Calculated properties

Calculations on YSn₂ in P6/mmm, No. 191 with hybrid DFT (HSE06) (remark: doubtful: it includes the strain energy of another functional's geometry) yield a formation energy from the elements of -0.38 eV/atom. In the lab, YSn2 (Cmcm) shows a formation enthalpy of -194.5 kJ/mol (direct isoperibol calorimetry).
With SCAN+rVV10, we obtain for Y₄CPb₂ in I4/mmm, No. 139 (remark: doubtful: it includes the strain energy of another functional's geometry) a formation energy from the elements of -0.87 eV/atom.
With PET-OMat-S (machine-learned potential), we obtain for ScTiAg₄ in P4/mmm, No. 123 a formation energy from the elements of -0.13 eV/atom.
With DFT (r2SCAN), we obtain for GaAlB₂As₄ in Ima2, No. 46 a formation energy from the elements of -0.10 eV/atom.
Calculations on In₅N₂Sb₃ in Imm2, No. 44 with DFT-LDA yield a formation energy from the elements of 0.00 eV/atom.
With DFT (PBEsol), we obtain for InB6N4As3 in Imm2 a formation energy from the elements of 0.02 eV/atom.
Calculations on Cd₅Sn₃ in P4/mmm, No. 123 with TM (remark: doubtful: the cell isn't fully relaxed) yield a formation energy from the elements of 0.00 eV/atom.
Calculations on Ca₃Sc₄O₉ in R3, No. 146 with vdW-DF-C09 (remark: doubtful: it includes the strain energy of another functional's geometry) yield a formation energy from the elements of -3.63 eV/atom.
With vdW-DF-C09, we obtain for BaOsGeO₆ in P312, No. 149 (remark: doubtful: it includes the strain energy of another functional's geometry) a formation energy from the elements of -1.88 eV/atom.
With DFT (PBEsol), we obtain for CsRbIn₂Br₄ in P1, No. 1 a formation energy from the elements of -1.28 eV/atom.
Calculations on Sc₄S₃ in Cmmm, No. 65 with rMS-RPBEl (remark: doubtful: it includes the strain energy of another functional's geometry) yield a formation energy from the elements of -1.56 eV/atom.
Calculations on HfRuGe in P-6m2, No. 187 with revTPSS yield a formation energy from the elements of -0.64 eV/atom.
With MS1, we obtain for Co₂MnPd in P4/nmm, No. 129 (remark: doubtful: it includes the strain energy of another functional's geometry) a formation energy from the elements of -0.11 eV/atom.
Calculations on Ti₃MoPb₂ in Cmmm, No. 65 with hybrid DFT (HSE06) yield a formation energy from the elements of -0.03 eV/atom.
With DFT-LDA, we obtain for Ba₂AlBiO₆ in Fm-3m, No. 225 (remark: doubtful: it includes the strain energy of another functional's geometry) a formation energy from the elements of -2.57 eV/atom.
Calculations on In₂ZnSiO₄ in C2/m, No. 12 with DFT (PBEsol) yield a formation energy from the elements of -1.63 eV/atom.
Calculations on ReCo₂Ge in Fm-3m, No. 225 with r2SCAN-L yield a formation energy from the elements of 0.25 eV/atom.
Calculations on Hf₂PdSi₂ in P4/mbm, No. 127 with DFT (PBEsol) yield a formation energy from the elements of -0.92 eV/atom.
Calculations on Fe3Pd5 in Cmmm (spins ferromagnetic) with DFT-LDA (remark: doubtful: it includes the strain energy of another functional's geometry) yield a formation energy from the elements of 0.04 eV/atom.
With DFT (r2SCAN), we obtain for Ga₆NSb₅ in P3m1, No. 156 a formation energy from the elements of -0.03 eV/atom.
Calculations on RbLiAg2Se2 in C2/m with hybrid DFT (HSE06) yield a formation energy from the elements of -0.73 eV/atom.
Calculations on Fe₄MnRuPt₄Ni₂ in P4mm, No. 99 with DFT (PBEsol) yield a formation energy from the elements of -0.07 eV/atom.
With DFT (r2SCAN), we obtain for Ca₆Si₂NF in Fm-3m, No. 225 a formation energy from the elements of -1.24 eV/atom.
Calculations on NbZrSe₂Te₂ in C2/m, No. 12 with rVV10 yield a formation energy from the elements of -0.80 eV/atom.
Calculations on Zr₃TiIn₂C₂ in P3m1, No. 156 with DFT (r2SCAN) yield a formation energy from the elements of -0.83 eV/atom.
Calculations on Sb3Te4 in R-3m with r2SCAN+D4 (remark: doubtful: it includes the strain energy of another functional's geometry) yield a formation energy from the elements of -0.06 eV/atom.
With BEEF-vdW, we obtain for HfZrTi2Pd2 in I4/mmm (I4/mmm order with 100% unlike pairs) (remark: doubtful: it includes the strain energy of another functional's geometry) a formation energy from the elements of -0.43 eV/atom.
With PET-OMat-S (machine-learned potential), we obtain for Hf2Si5C7 in R3m a formation energy from the elements of -0.10 eV/atom.
With SevenNet-0 (machine-learned potential), we obtain for CoNi₈ in I4/mmm, No. 139 a formation energy from the elements of 0.02 eV/atom.
Calculations on Ta₂Ni₃PdAu₂ in Ibam, No. 72 (Ibam site ordering, fraction of unlike pairs = 25%) with DFT (PBEsol) yield a formation energy from the elements of -0.25 eV/atom.
With DFT (PBEsol), we obtain for TaTiW₄ in C2/m, No. 12 a formation energy from the elements of -0.09 eV/atom.
With hybrid DFT (HSE06), we obtain for MgCuAlTe₃ in Cm, No. 8 a formation energy from the elements of -0.67 eV/atom.